DFT results

tetragonal niobium chromium nitride (NbCrN) in P4/nmm, -2% uniaxial strain along [001] by DFT-HSE06 -> computed E$_{gap}$ 0.00 eV
rhombohedral CoNi$_{2}$Al intermetallic in R$\bar{3}$m by DFT-PBEsol -> v$_{L}$ (polycrystal) 6.318 km s⁻¹, v$_{t}$ (polycrystal) 3.351 km s⁻¹, Debye temperature from elastic constants 498.2 K
hexagonal BaAu$_{3}$Ga$_{2}$ intermetallic in P6/mmm, on the lattice of BaPd3Ga2 by DFT-PBEsol -> electronic DOS in a window of about ±0.2 eV centered on the Fermi energy 0.466 states/eV per atom, Drude plasma energy ħω_p averaged over directions 5.424 eV, in-plane Drude plasma frequency 4.229 eV, Drude ħω_p (c-axis component) 7.245 eV, ρ$_{0λ}$ averaged over transport directions 12.79 10⁻¹⁶ Ω m², product of resistivity and electron mean free path in the ab plane 16.26 10⁻¹⁶ Ω m²
rhombohedral indium aluminum arsenide (In$_{2}$Al$_{5}$As$_{7}$) in R3m by DFT-PBEsol -> v$_{t}$ (polycrystal) 2.839 km s⁻¹, Debye temperature from elastic constants 325.1 K
monoclinic MoTa$_{2}$CB$_{2}$ in Pm by DFT-r2SCAN -> formation energy -0.33 eV per atom
Cs2NaInBr4 in P2/m by rSCAN (remark: doubtful: it includes the strain energy of another functional's geometry) -> formation energy -1.66 eV per atom
hexagonal NaF$_{2}$H in P6$_{3}$/mmc by DFT-PBEsol -> average volume per atom 11.9 Å3/atom [lab value: NaF2H (R-3m): volume 11.98 Å³/atom (diffraction)]
cubic Nb$_{6}$VPt intermetallic in Pm$\bar{3}$ by vdW-DF-cx -> formation energy -0.19 eV per atom
rhombohedral Ba$_{2}$NF in R$\bar{3}$m, at 8 GPa by BEEF-vdW -> average volume per atom 20.9 Å3/atom
2H-VSe$_{2}$ by r²SCAN+rVV10 -> average volume per atom 20.7 Å3/atom
cubic HfRuCoZn intermetallic in F$\bar{4}$3m by HSEsol -> electronic DOS in a window of about ±0.2 eV centered on the Fermi energy 0.527 states/eV per atom, average Fermi velocity 5.381 10⁵ m/s, shear modulus (VRH average) 76.17 GPa, Hill Young's modulus E$_{H}$ 202.6 GPa, C11 287.3 GPa, C12 154.7 GPa
ZrTi2Pt3Si3 in P3m1, -1% biaxial strain in the (0001) plane by DFT-r2SCAN -> average volume per atom 17.4 Å3/atom
monoclinic Pd$_{3}$Pt$_{3}$Ag$_{2}$ intermetallic in C2/m by r²SCAN+D3(BJ)-ATM -> average volume per atom 15.4 Å3/atom
Ta5VC6 in P-3m1 by DFT-r2SCAN -> computed E$_{gap}$ 0.00 eV
HfNbN2 in P63/mmc by DFT-HSE06 (remark: doubtful: it includes the strain energy of another functional's geometry) -> formation energy -1.40 eV per atom
tetragonal MgHfCu$_{4}$Zn$_{2}$ intermetallic in P4/mmm by r²SCAN+SOC -> formation energy -0.12 eV per atom